First-principles data

Compound & Symmetry & Case & Functional & Remark & Result & experiment \\
\hline
rhombohedral Ba$_{2}$MgN$_{6}$Ge$_{6}$O$_{6}$ & R$\bar{3}$ & - & HSE06+BSE & - & lowest direct exciton binding energy 0.608 eV; energy of the lowest optically active exciton 3.380 eV; refractive index at λ = 589 nm from the Bethe–Salpeter equation 2.041 & - \\
orthorhombic TaTi$_{3}$C$_{2}$Ge$_{2}$ & Pmm2 & - & r2SCAN-L & - & optical reflectivity at a wavelength of 589 nm 48.27 %; RI at 589 nm 3.686; imaginary part of the refractive index at 589 nm 2.558; RI at 193 nm 1.420; imaginary part of the refractive index at 193 nm 2.574 & - \\
orthorhombic ordered ZrFe$_{4}$Si$_{0.5}$Ge$_{1.5}$ & Amm2 & opposite spins on successive (100) layers & HSE06 hybrid DFT & - & electronic density of states near the Fermi level (within about 0.4 eV) 0.386 states/eV per atom; largest on-site spin moment 2.963 μ_B; relative energy vs. the run started from ferromagnetic order 82.40 meV per Fe atom & - \\
triclinic C$_{27}$H$_{22}$N$_{2}$O & P$\bar{1}$ & - & rVV10 & - & m$_{e}$* 2.62 mₑ & - \\
cubic perovskite RbPbCl$_{3}$ & Pm$\bar{3}$m & - & r2SCAN meta-GGA & - & enthalpy of formation -1.70 eV atom⁻¹ & - \\
monoclinic MoWSb$_{3}$ & Cm & - & r2SCAN meta-GGA & - & smallest first-neighbour distance of tungsten 2.696 angstrom; largest W–ligand distance in the first coordination shell 2.932 angstrom & - \\
orthorhombic ordered In$_{0.5}$Ga$_{0.5}$P$_{0.5}$Sb$_{0.5}$ & P222$_{1}$ & biaxial ε$_{∥}$ = +3%, (001) plane & r2SCAN meta-GGA & - & volume per atom 28.0 Å3/atom & - \\
monoclinic Pd$_{4}$In$_{3}$Sn$_{3}$ & P2/c & - & PET-OMat-S (machine-learned potential) & - & min. optical phonon freq. at Γ (imag. as negative) 34.14 1/cm & - \\
CO2-III & Cmce & +2.25% biaxial strain in the (010) plane & r2SCAN+D3(BJ) & - & calculated bandgap 7.30 eV & - \\
tetragonal Ag$_{2}$CuAl$_{2}$ & I4mm & - & r2SCAN meta-GGA & - & volume per atom 15.4 Å3/atom & - \\
monoclinic La$_{2}$Nb$_{2}$O$_{7}$ & C2/m & lattice parameters set to La$_{2}$Ti$_{2}$O$_{7}$ values & HSE06 hybrid DFT & doubtful: a missing or small moment may come from starting with too little spin, or none & calculated smallest valence-to-conduction band gap at the same k-point 0.706 eV & - \\
tetragonal Y$_{2}$Sc$_{2}$O & P4/mmm & under 8 GPa & MACE-MPA-0 (machine-learned potential) & - & volume per atom 20.1 Å3/atom & - \\
tetragonal ordered Cs$_{0.25}$K$_{0.25}$Na$_{0.5}$MgBi & I4mm & - & DFT (PBEsol) & - & enthalpy of formation -0.44 eV atom⁻¹ & - \\
BaLuTe2H & P4/mmm & - & r2SCAN meta-GGA & - & elastic tensor component C$_{13}$ 11.07 GPa; elastic tensor component C$_{33}$ 82.65 GPa; elastic tensor component C$_{44}$ 17.52 GPa; polycrystalline Poisson's ratio ν (Hill average) 0.243; speed of sound (longitudinal, polycrystalline) 3.562 km s⁻¹; polycrystalline transverse sound velocity 2.076 km s⁻¹ & - \\
tetragonal NbCo$_{4}$Ti$_{5}$ & P4/mmm & - & PET-OMat-S (machine-learned potential) & - & min. optical phonon freq. at Γ (imag. as negative) 61.88 1/cm & - \\
trigonal BaCdCu$_{2}$P$_{2}$ & P$\bar{3}$m1 & lattice parameters set to BaMgCu$_{2}$P$_{2}$ values & HSE06 hybrid DFT & - & calculated bandgap 0.00 eV & - \\
CaAl2ZrO6 & P4/mmm & - & DFT (PBEsol) & - & hole effective mass (harmonic mean over directions) 0.778 mₑ & - \\
In4P2AsSb & P3m1 & - & optPBE-vdW & - & min. optical phonon freq. at Γ (imag. as negative) 26.93 1/cm & - \\
monoclinic Cu$_{2}$SiSe$_{3}$ & Cm & Cm chemical order, 56% hetero-pairs & r2SCAN meta-GGA & - & optical reflectivity at a wavelength of 589 nm 29.09 %; RI at 589 nm 3.268; imaginary part of the refractive index at 589 nm 0.466; RI at 193 nm 2.403; imaginary part of the refractive index at 193 nm 1.612 & - \\
tetragonal ordered LiMg$_{0.5}$Cd$_{0.5}$Sb & P$\bar{4}$m2 & - & rMGGAC & - & hole effective mass (harmonic mean over directions) 0.274 mₑ & - \\
orthorhombic Cs$_{2}$AuAs & Cmcm & - & DFT (PBEsol) & - & m$_{e}$* 0.38 mₑ & - \\
rhombohedral lithium aluminum diselenide & R3m, No. 160 & - & HSE06 hybrid DFT & - & calculated smallest valence-to-conduction band gap at the same k-point 1.730 eV & LiAlSe2 (Pna21): band gap 3.6 eV (powder, optical band gap) \\
tetragonal Zn$_{2}$N & P4$_{2}$/mnm & - & SCAN & - & volume per atom 12.4 Å3/atom & - \\
trigonal PbCdSe$_{2}$ & P3m1 & - & DFT-LDA & - & calculated smallest valence-to-conduction band gap at the same k-point 1.336 eV & - \\